TaPt2Al5 (I4/mmm, No. 139) by DFT-PBEsol -> energy of formation -0.59 eV per atom
Cs5AuO2Se (P4/mmm, No. 123) by MVS -> theoretical smallest direct gap 1.669 eV
SrScAgTe3 (Cmcm, No. 63) by DFT (r2SCAN) -> elastic Debye temperature 180.2 K
C24H18N6 (P-1, No. 2), -1.2% biaxial strain in the (010) plane by HSE06+D3 -> theoretical band gap 0.62 eV
NaAu3MnTe4 (P-43m, No. 215), on the lattice of NaAu3TiTe4 by r2SCAN+SOC -> largest spin moment on one atom 4.029 μB, largest orbital moment on one atom, in size 0.026 μB
Ba2BiTaO6 (R-3) by HSE06@PBE -> theoretical band gap 3.66 eV [experiment: Ba2BiTaO6 (R-3): band gap = 3.2 eV (film, 40 nm, optical absorption)]
Cs2KRbS6 (Cm, No. 8) by PET-OMAD-S (machine-learned potential) -> volume 30.1 Å³ per atom
Zn2AlO4 (I4/mmm, No. 139) by SevenNet-l3i5 (machine-learned potential) -> energy of formation -1.47 eV per atom
Cu2SnTe3 (Cm, No. 8), Imm2 order by DFT (r2SCAN) -> volume 28.7 Å³ per atom
CdGePSb (I2_12_12_1, No. 24), on the lattice of CdGePAs by DFT (r2SCAN) -> mean distance to the nearest neighbour 2.409 Å, mean distance from the Sb site to its 4 nearest neighbours 2.608 Å
BaZrN2 (I-42d, No. 122) by DFT (LDA) (remark: doubtful: it includes the strain energy of another functional's geometry) -> energy of formation -1.49 eV per atom
PbTiAs2O8 (C2/m, No. 12) by MACE-MPA-0 (machine-learned potential) -> bulk modulus 52 GPa
Hg2Al3 (P-3m1, No. 164) by DFT-PBEsol -> density of states within about 0.2 eV of the Fermi level 0.359 states/eV per atom
Li2TeCl6 (P-31c, No. 163) by rev-vdW-DF2 -> energy relative to the P-31m order with 67% unlike pairs -0.682 meV/atom
Zr3Ti3Sn2Ga (P-62m, No. 189) by PET-OMat-S (machine-learned potential) -> elastic constant C44 78.98 GPa, Poisson's ratio (Hill average) 0.274, longitudinal speed of sound in a polycrystal 5.288 km/s, transverse speed of sound in a polycrystal 2.949 km/s, elastic Debye temperature 358.1 K
ZrSn3S6Te2 (P3m1, No. 156) by r2SCAN+D3(BJ) -> energy of formation -0.71 eV per atom
Sc3As2Se (P6_3/mmc, No. 194) by WC (remark: doubtful: it includes the strain energy of another functional's geometry) -> energy of formation -1.61 eV per atom
CuGeF6 (R-3, No. 148) by OFR2 (remark: doubtful: it includes the strain energy of another functional's geometry) -> energy of formation -2.05 eV per atom
Ta2Zn (Fmmm, No. 69) by PET-MAD-S 1.6 (machine-learned potential) -> bulk modulus 164 GPa
Ta2IrO6 (P-3m1, No. 164) by DFT (LDA) -> volume 10.0 Å³ per atom
Ge4SSeTe2 (R3m, No. 160), R3m order with 40% unlike pairs by PET-MAD-S 1.6 (machine-learned potential) -> energy relative to the R3m order with 20% unlike pairs 0.215 meV/atom
MoAl (Pmma) by WC -> theoretical band gap 0.00 eV
CuCdGe2As4 (I-4, No. 82), +2.4% biaxial strain in the (001) plane by hybrid DFT (HSE06) -> theoretical band gap 0.00 eV
YCo2Si2 (I4/mmm, No. 139), at 5 GPa by PBEsol+DMFT -> largest lasting moment of a d shell in the paramagnet 0.132 μB, largest instantaneous moment of a d shell 1.365 μB, mass enhancement of the quasiparticles 1.230
Lu3IrO6 (R-3, No. 148) by MACE-MPA-0 (machine-learned potential) -> elastic constant C44 54.28 GPa, Poisson's ratio (Hill average) 0.340, longitudinal speed of sound in a polycrystal 4.732 km/s, transverse speed of sound in a polycrystal 2.330 km/s, elastic Debye temperature 329.4 K
cesium cyanide (CsCN) (Pmmn, No. 59) by DFT-PBEsol -> volume 30.2 Å³ per atom
CrAuPd6 (P4/mmm, No. 123) by DFT-PBEsol (remark: not the ground state) -> bulk modulus 194 GPa
Hf3ZrS2Se6 (P3m1, No. 156) by MACE-MPA-0+D3(BJ) (machine-learned potential) -> lowest optical phonon at the zone centre (negative if imaginary) 12.97 cm⁻¹
Nb4Mn4Ni4Zn3Ga (P-43m, No. 215) by hybrid DFT (HSE06) -> volume 13.1 Å³ per atom
Fe8Co4SnGe3 (P-43m) by DFT (r2SCAN) -> elastic constant C44 129.9 GPa, largest spin moment on one atom 2.897 μB, Poisson's ratio (Hill average) 0.304, longitudinal speed of sound in a polycrystal 5.489 km/s, transverse speed of sound in a polycrystal 2.911 km/s, elastic Debye temperature 423.4 K
C12H6Te6 (C2/c, No. 15) by r2SCAN+D3(BJ) -> volume 17.7 Å³ per atom
TiCo2Sn (P4/mmm, No. 123), -1% biaxial strain in the (001) plane by DFT (r2SCAN) -> volume 14.1 Å³ per atom [experiment: unstrained TiCo2Sn (Fm-3m): volume = 14.02 Å³/atom (diffraction)]